According to GW (G₀W₀@PBE), AlAsO4 (I-4) (on the lattice of AlPO4) has a calculated E_g (direct) of 7.372 eV.

According to WC, NbN (P6_3mc, no. 186) (remark: doubtful: it includes the strain energy of another functional's geometry) has a ΔE relative to the B1 phase of 262.2 meV atom⁻¹.

According to GGA-PBEsol, ordered Mg0.75Zn0.25SiN2 (P1, no. 1) has a conduction-band effective mass of 0.36 m₀.

At the GGA-PBE level, NiCO3 (R-3c, no. 167) (remark: not the ground state) shows a maximum atom-resolved spin moment of 1.642 μB. Experimentally, it has an ordered moment of 1.9 μB (for Ni, at 4.5 K, by neutron diffraction, on a powder).